{"compound": "hexagonal LiCaBi", "space_group": "P63/mmc, #194", "method": "r²SCAN", "V/N [A^3/atom]": 26.1}
{"compound": "monoclinic InSbSe2", "space_group": "C2/m, #12", "method": "SOGGA", "V/N [A^3/atom]": 29.1}
{"compound": "monoclinic La4Pt2Pd2As3P", "space_group": "C2, #5", "system": "ε_biax = -2% in the (001) plane", "method": "r²SCAN", "⟨σ∥⟩ (tension positive) [GPa]": -5.816}
{"compound": "tetragonal LuFeNO", "space_group": "P4/mmm, #123", "method": "rSCAN", "remark": "doubtful: the run may have ended in a false, metastable or unconverged electronic or spin state", "near-Fermi-level density of states (DOS, window half-width ≈ 0.2 eV) [states/eV per atom]": 0.438, "average Fermi velocity [10⁵ m/s]": 1.900, "near-EF spin polarization [%]": -99.72}
{"compound": "orthorhombic HgZn4S3Se2", "space_group": "Imm2, #44", "method": "PBEsol", "V/N [A^3/atom]": 21.6}
{"compound": "tetragonal Ti5Co4Cu", "space_group": "P4/mmm, #123", "method": "EAM (force field)", "V/N [A^3/atom]": 14.3}
{"compound": "monoclinic LiTlO", "space_group": "C2/m, #12", "method": "MACE-MPA-0+D3(BJ) (machine-learned potential)", "lowest zone-centre optic mode frequency (negative when imaginary) [1/cm]": 43.58}
{"compound": "tetragonal Ti5Te4", "space_group": "I4/m, #87", "system": "uniaxial strain ∥ [110]: -3%, transverse dimensions constant", "method": "r²SCAN", "near-Fermi-level density of states (DOS, window half-width ≈ 0.2 eV) [states/eV per atom]": 0.685, "ΔE vs. the undeformed cell [meV/atom]": 9.015, "uniaxial stress (+ tensile, − compressive) [GPa]": -4.335}
{"compound": "orthorhombic BaCu2TiS4", "space_group": "I222, #23", "system": "external pressure of 3 GPa", "method": "HSE06", "calculated band gap [eV]": 1.45}
{"compound": "orthorhombic Zr2RuSi2", "space_group": "Immm, #71", "method": "MS1", "near-Fermi-level density of states (DOS, window half-width ≈ 0.2 eV) [states/eV per atom]": 0.533}
{"compound": "Ge4SiC5", "space_group": "Cm", "system": "+1% uniaxial strain along [010]", "method": "MACE-MPA-0 (machine-learned potential)", "V/N [A^3/atom]": 12.1}
{"compound": "monoclinic CuFeO2", "space_group": "C2/m, #12", "system": "ε_biax = +2.4% in the (001) plane", "method": "MACE-MPA-0 (machine-learned potential)", "remark": "doubtful", "V/N [A^3/atom]": 12.2, "measured": "unstrained CuFeO2 (R-3m): volume 11.41 Å³/atom (diffraction)"}
{"compound": "tetragonal Ni4Cu3Zn", "space_group": "I4/mmm, #139", "system": "ε_biax = -1.6% in the (100) plane", "method": "r²SCAN", "unit cell dimension c [Å]": 11.04, "ρ [g/cm^3]": 9.391, "average nearest-neighbor distance [Å]": 2.389, "min. Ni–1NN distance [Å]": 2.381, "maximum distance from Ni to its first-shell neighbors [Å]": 2.444, "out-of-plane strain ε⊥ for the (100) orientation [%]": 1.083}
{"compound": "monoclinic Sr6LiMgIn4", "space_group": "C2/m, #12", "system": "-1.5% [100] uniaxial strain", "method": "PBEsol", "calculated band gap [eV]": 0.00}
{"compound": "Ca2PdAu3In2", "space_group": "P3m1", "system": "at 1 GPa", "method": "r²SCAN", "dilatation ΔV/V [%]": -1.240}
{"compound": "NaCdPbSb", "space_group": "F-43m", "method": "LDA", "V/N [A^3/atom]": 26.0}
{"compound": "monoclinic PdHF6", "space_group": "C2/m, #12", "system": "ε_biax = -1.5% in the (001) plane", "method": "r²SCAN+D3(BJ)", "V/N [A^3/atom]": 11.2}
{"compound": "Sc3YGaN5", "space_group": "Imm2", "method": "r²SCAN", "remark": "doubtful", "me* [m₀]": 0.31}
{"compound": "rhombohedral In2Ga5N7", "space_group": "R3m, #160", "method": "LDA", "calculated band gap [eV]": 0.37}
{"compound": "Ti5Mo4Ni", "space_group": "P4/mmm", "method": "r²SCAN+rVV10", "calculated band gap [eV]": 0.00}
{"compound": "rhombohedral InGaPSb", "space_group": "R3m, #160", "system": "-3% [11-20] uniaxial strain", "method": "r²SCAN", "V/N [A^3/atom]": 27.0}
{"compound": "tetragonal Ca2HfTiO6", "space_group": "P4/mbm, #127", "method": "MACE-MPA-0+D3(BJ) (machine-learned potential)", "V/N [A^3/atom]": 12.1}
{"compound": "La4CuO7", "space_group": "C2/m", "system": "at 20 GPa", "method": "r²SCAN", "maximum distance from La to its first-shell neighbors [Å]": 2.674, "dilatation ΔV/V [%]": -11.42}
{"compound": "tetragonal Sc4ZrAg", "space_group": "P4/mmm, #123", "system": "ε_biax = +2.4% in the (001) plane", "method": "MACE-MPA-0 (machine-learned potential)", "V/N [A^3/atom]": 23.5}